- α-CsPbI3 (Pm-3m): r2SCAN+rVV10 formation energy -1.1 eV per atom; vs experiment: CsPbI3 (Pnma): formation enthalpy -538.9 kJ/mol, or -1.117 eV/atom (solution calorimetry in DMSO)
- Ta₂Al₃C₄ (P6₃/mmc, #194): GGA-PBE formation energy -0.2 eV per atom
- CuGaSi2As4 (Pmn21), no spin: r²SCAN formation energy -0.2 eV per atom
- YAlCl₆ (P312, #149): r2SCANh formation energy -2.2 eV per atom
- CsLiCd₂S₃ (P222₁, #17): r²SCAN formation energy -1.1 eV per atom
- PbCuO₂ (Imma, #74): HSE formation energy -0.8 eV per atom
- NaGeCl₃ (R3c, #161): rev-vdW-DF2 formation energy -1.4 eV per atom
- NaMn₂InS₄ (P3̄m1, #164): r²SCAN formation energy -1.1 eV per atom
- NaAg₂TaS₄ (P4̄2m, #111): r²SCAN formation energy -0.8 eV per atom
- Sc₃AlO₆ (Pna2₁, #33): HSE formation energy -3.5 eV per atom
- NaFe₃N (P4mm, #99): r²SCAN formation energy 0.3 eV per atom
- PaIr3B (Pm-3m): r²SCAN formation energy -0.5 eV per atom